When Li3AcBi2 (P-3m1) is calculated with r²SCAN, the hole mass (harmonic mean over directions) is 0.239 m_e.

When ZrHf2Se5S (Cm, No. 8) is calculated with r²SCAN, the hole mass (harmonic mean over directions) is 0.590 m_e.

When Bi2O2Se (I4/mmm) is measured, the hole mass is 2.41 m_e (single crystal, longitudinal, ARPES), the Young's modulus is 59.9 GPa, the Poisson's ratio is 0.36 and the longitudinal speed of sound is 3541 m/s. We ran PBEsol on bismuth oxyselenide (C2/c, No. 15) and found that its hole mass (harmonic mean over directions) is 1.029 m_e, its shear modulus (Hill average) is 18.65 GPa, its Young's modulus (Hill average) is 51.03 GPa, its Poisson's ratio (Hill average) is 0.368 and its longitudinal speed of sound in a polycrystal is 3.134 km/s.

When Sn4PtS3Se7 (Cm, No. 8) is calculated with r²SCAN+rVV10 (remark: doubtful: differences from other cells or methods may come from unequal k-meshes, smearings or other settings), the hole mass (harmonic mean over directions) is 0.652 m_e.

When ordered In0.75Ga0.25P0.5Sb0.5 (Amm2, No. 38) is calculated with HSE06 (remark: doubtful: the gap is so narrow that the bands may be inverted), the hole mass (harmonic mean over directions) is 0.079 m_e.

We ran rev-vdW-DF2 on SeS3 (P1, No. 1) (remark: doubtful) and found that its hole mass (harmonic mean over directions) is 0.319 m_e.

When yttrium tantalate (I4_1/amd, No. 141) is calculated with r²SCAN+rVV10 (remark: doubtful), the hole mass (harmonic mean over directions) is 5.028 m_e.

When ordered Ga0.75Al0.25P0.5Sb0.25As0.25 (P1, No. 1) is calculated with HSE06, the hole mass (harmonic mean over directions) is 0.215 m_e and the energy of mixing from Ga3AlP2Sb2 and Ga3AlP2As2 in the Pm structure is 12.15 meV/atom.

When YScTaNbO8 (P2, No. 3) is calculated with mBJ, the hole mass (harmonic mean over directions) is 2.406 m_e.

We ran PBEsol on MgAl2SeS3 (Cm) (remark: doubtful) and found that its hole mass (harmonic mean over directions) is 1.190 m_e.

When NaAgGa2Te4 (I-4, No. 82) is calculated with PBEsol, the hole mass (harmonic mean over directions) is 0.221 m_e, the shear modulus (Hill average) is 8.03 GPa, the Young's modulus (Hill average) is 22.47 GPa, the highest zone-centre vibration of the computed cell is 207.8 cm⁻¹, the Poisson's ratio (Hill average) is 0.400 and the longitudinal speed of sound in a polycrystal is 3.061 km/s.

We ran r²SCAN+D3(BJ) on zirconium fluoride (Ccce, No. 68) (remark: doubtful) and found that its hole mass (harmonic mean over directions) is 2.841 m_e.